Calculated properties

With r2SCAN meta-GGA, we obtain for cubic Ag₇Cu (space group Fm-3m) a density of 10.22 g/cm³, an average nearest-neighbor distance of 2.864 Å, a cell parameter a of 8.102 Å and a ⟨d⟩ from the Ag site to its 12 NNs of 2.864 Å. Calculations on tetragonal ordered ZnSe₀.₂₅Te₀.₇₅ (space group I-42m) with PET-OMAD-S (machine-learned potential) yield a frequency of the lowest Γ-point optical mode (negative values denote imaginary frequencies) of 54.78 cm⁻¹. With DFT (PBEsol), we obtain for monoclinic Sc₂SiGeO₇ (space group Cm) a volume per atom of 11.9 A^3/atom. Calculations on tetragonal ordered Hf₀.₅Zr₀.₅SiO₄ (space group I-4) with DFT (PBEsol) yield a frequency of the lowest Γ-point optical mode (negative values denote imaginary frequencies) of 169.8 cm⁻¹, an isotropic average of the lattice thermal conductivity tensor at 300 K of 13.00 W/(m·K), a κL perpendicular to c at 300 K of 14.44 W/(m·K), a κL along the c axis at 300 K of 10.12 W/(m·K) and a mean κ_lat of the monoisotopic crystal at T = 300 K of 13.12 W/(m·K). Calculations on tetragonal TiSiC₂ (space group P-4m2) with DFT (PBEsol) yield a formation energy from the elements of -0.04 eV atom⁻¹. With DFT-LDA, we obtain for monoclinic CuSn (space group P2₁/m) a frequency of the lowest Γ-point optical mode (negative values denote imaginary frequencies) of 93.22 cm⁻¹. When CaAgP (P-62m) is measured, the volume is 19.93 Å³/atom (diffraction). Calculations on CaAgP (space group P63/mmc) with DFT (PBEsol) yield a volume per atom of 20.2 A^3/atom. With r2SCAN meta-GGA, we obtain for hexagonal MoCo₃ (space group P6₃/mmc) (with the lattice vectors of MoRh₃) (remark: doubtful) a net magnetization of 0.98 μB/atom. Calculations on MgTi4InN2 (space group P-6m2) with r²SCAN+SOC yield a computed energy gap of 0.00 eV. With r²SCAN+D3(BJ), we obtain for tetragonal LiBiOSe (space group P4/nmm) a volume per atom of 17.4 A^3/atom. With HSE06 hybrid DFT, we obtain for hexagonal ScCuSi (space group P6₃/mmc) (+1.6% biaxial strain parallel to (0001), zero out-of-plane strain) a frequency of the lowest Γ-point optical mode (negative values denote imaginary frequencies) of -156.1 cm⁻¹. With TASK, we obtain for rhombohedral ordered In₀.₂Ga₀.₂Al₀.₆N (space group R3m) an orientationally averaged effective hole mass (harmonic average) of 0.779 m0.